Simulation summary

We ran GGA-PBEsol on CdGa2GeN4 (I-4, no. 82) (+1.5% (001) biaxial strain) and found that its ε⊥ (normal to the (001) plane) is -1.725 %.
We ran GGA-PBEsol on B11 TiCu (+0.75% (001) biaxial strain) and found that its DOS within ~0.2 eV of EF is 0.605 states/eV per atom, its mean Fermi velocity ⟨vF⟩ is 3.847 10⁵ m/s, its energy relative to the unstrained structure is 0.507 meV atom⁻¹ and its mean biaxial stress (tension positive) is 1.336 GPa.
We ran GGA-PBEsol on BaSrBi intermetallic (I4/mmm, no. 139) (-1% (001) biaxial strain) and found that its ε⊥ (normal to the (001) plane) is 0.537 %.
We ran PBE+D3(BJ) on VS2 (P-3m1) (+3.6% biaxial strain in the (0001) plane) and found that its lowest zone-center optical phonon frequency (negative if imaginary) is 202.2 cm-1.
When the tantalum vanadium carbide TaVC2 (P-6m2, no. 187) (under uniaxial strain of +2% in the [0001] direction, other dimensions fixed) is calculated with DFT-LDA, the DOS within ~0.2 eV of EF is 0.487 states/eV per atom, the energy relative to the unstrained structure is 5.895 meV atom⁻¹ and the σ_uniaxial (tensile > 0) is 9.451 GPa.
When YCoGa5 (P4/mmm) (+4.5% biaxial strain in the (001) plane) is calculated with PBEsol+SOC, the DOS within ~0.2 eV of EF is 0.348 states/eV per atom.
We ran GGA-PBEsol on PdCuAuSn (F-43m) (at 5 GPa) and found that its DOS within ~0.2 eV of EF is 0.343 states/eV per atom and its mean Fermi velocity ⟨vF⟩ is 9.685 10⁵ m/s.
We ran CHGNet 0.3.0 (machine-learned potential) on WPt (Pmma) (-3% biaxial strain in the (100) plane) and found that its volume per atom is 15.3 Å³ per atom.
When C15 MgZn2 (Fd-3m, no. 227) (geometry optimized from trigonal R32) is calculated with r²SCAN, the volume per atom is 16.0 Å³ per atom. Experimentally, MgZn2 (P63/mmc) has a volume of 16.23 Å³/atom (diffraction).
When zinc-blende CdS (F-43m) (-3% biaxial strain in the (001) plane, other dimensions held) is calculated with GGA-PBE, the energy relative to the unstrained structure is 19.54 meV atom⁻¹ and the mean biaxial stress (tension positive) is -3.922 GPa.
When TaNbS2Te2 (P-6m2, no. 187) is calculated with PBE+D3(BJ), the density ρ is 7.604 g/cm3, the nearest-neighbor distance averaged over all atoms is 2.639 angstrom, the unit-cell edge length a is 3.378 angstrom, the unit-cell parameter c is 13.11 angstrom and the mean Nb-site bond distance (CN = 6) is 2.794 angstrom.
We ran GGA-PBEsol on CaCo2Zn9 intermetallic (P6/mmm, no. 191) and found that its unit-cell edge length a is 8.334 angstrom, its unit-cell parameter c is 2.912 angstrom, its density ρ is 7.077 g/cm3, its nearest-neighbor distance averaged over all atoms is 2.504 angstrom, its minimum distance from Zn to its nearest neighbors is 2.406 angstrom and its longest Zn–X distance (X = first-shell neighbor) is 3.117 angstrom.
When the chromium selenide Cr2Se3 (R-3, no. 148) ([0001] axis strained uniaxially by +2.25%) is calculated with HSE, the net spin moment is 0.00 μB/atom.
When the iron copper iridium selenide FeCuIr4Se8 (F-43m, no. 216) ([001] axis strained uniaxially by +1%) is calculated with GGA-PBE (remark: not the ground state), the density ρ is 8.804 g/cm3, the nearest-neighbor distance averaged over all atoms is 2.470 angstrom, the minimum distance from Se to its nearest neighbors is 2.449 angstrom, the longest Se–X distance (X = first-shell neighbor) is 2.529 angstrom and the mean transverse normal strain is -0.305 %.
When wurtzite ZnTe (+1% (0001) biaxial strain) is calculated with PBE+D3(BJ), the energy relative to the unstrained structure is 1.849 meV atom⁻¹ and the mean biaxial stress (tension positive) is 1.028 GPa.
We ran PET-OMat-S+D3(BJ) (machine-learned potential) on W2Se3Te (P21/m, no. 11) and found that its G_Hill is 33.17 GPa, its Young's modulus (Voigt–Reuss–Hill average) is 82.01 GPa, its energy relative to the ordered Pmn21 structure is 1.268 meV atom⁻¹ and its VRH Poisson's ratio is 0.236.
When La3Al intermetallic (Pm-3m, no. 221) (in the La3In lattice) is calculated with DFT-LDA, the incompressibility is 39 GPa.
When the lanthanum gallium aluminum arsenide La2GaAl2As (Imm2, no. 44) is calculated with GGA-PBE, the volume per atom is 24.1 Å³ per atom.
We ran GGA-PBEsol on a nanosheet of GeBiSbS4 (both in-plane lattice constants changed by +2%) (remark: doubtful) and found that its electron affinity χ is 5.37 eV.
We ran GFN1-xTB (tight binding) on Ge (I4/mmm, no. 139) and found that its elastic stiffness coefficient c44 is 28.90 GPa, its VRH Poisson's ratio is 0.320, its empirically estimated Vickers hardness is 4.035 GPa, its longitudinal acoustic velocity (polycrystalline average) is 4.619 km/s, its polycrystalline shear wave velocity is 2.377 km/s and its ΘD (elastic) is 269.3 K. In the lab, Ge (Fd-3m) shows a longitudinal speed of sound of 5.41 km/s. In the lab, Ge (cubic, Fd-3m) shows a transverse speed of sound of 3.2 km/s. In the lab, Ge (diamond, Fd-3m) shows a Poisson's ratio of 0.27 (300 K) and a Knoop hardness of 780 kgf/mm², or 7.65 GPa (300 K). In the lab, Ge (phase not stated) shows a Debye temperature of 374 K (listed as high-temperature value).
When B2AsN (R3m, no. 160) is calculated with r²SCAN, the calculated Eg is 0.00 eV.
When V2AlC MAX phase (P63/mmc, no. 194) (+2% (0001) biaxial strain) is calculated with r²SCAN, the volume per atom is 12.2 Å³ per atom.
When Ag2Bi3 (P-3m1) is calculated with GGA-PBEsol, the DOS within ~0.2 eV of EF is 0.441 states/eV per atom.
When rock-salt HfN (Fm-3m) is calculated with DFT-LDA, the volume per atom is 11.1 Å³ per atom. Experiment gives it a volume of 11.53 Å³/atom (diffraction).
When the lutetium manganese gallium silicide Lu3Mn3Ga2Si (P-6, no. 174) (AFM, alternating (0001) planes) is calculated with GGA-PBE, the calculated Eg is 0.00 eV.
When hexagonal GaTe (P63/mmc, no. 194) is calculated with DFT-LDA (remark: without LO-TO splitting), the highest phonon wavenumber at q = 0 (without LO–TO splitting) is 292 cm-1. Experimentally, GaTe (P63/mmc) has a highest zone-centre phonon of 287 cm⁻¹ (by Raman spectroscopy, on a film).
When Li2Sr2CTe (Pmn21, no. 31) ([100] axis strained uniaxially by +1.6%) is calculated with GGA-PBEsol, the CBM effective mass is 0.21 mₑ.
We ran GGA-PBE on Mg2Dy3Mn13 (C2/m) and found that its unit-cell edge length a is 8.847 angstrom, its b lattice parameter is 5.176 angstrom, its unit-cell parameter c is 12.39 angstrom and its conventional-cell β is 102.9 degrees.
When B2 CoAl (Pm-3m, no. 221) (pressurized to 20 GPa) is calculated with GGA-PBE, the volume per atom is 10.6 Å³ per atom.
When the barium lithium tin selenide BaLi2SnSe4 (I-4, no. 82) is calculated with GGA-PBE, the calculated Eg is 1.26 eV. In experiments on BaLi2SnSe4 (I-42m), the band gap is 2.18 eV (powder).
When the magnesium tin arsenide MgSnAs2 (R3m, no. 160) ([11-20] axis strained uniaxially by -1.5%) is calculated with GGA-PBE (remark: doubtful), the DOS within ~0.2 eV of EF is 0.074 states/eV per atom.
When CrTi3MoN5 (I4mm) is calculated with DFT-LDA (remark: not the ground state; doubtful: it includes the strain energy of another functional's geometry), the enthalpy of formation is -1.79 eV per atom.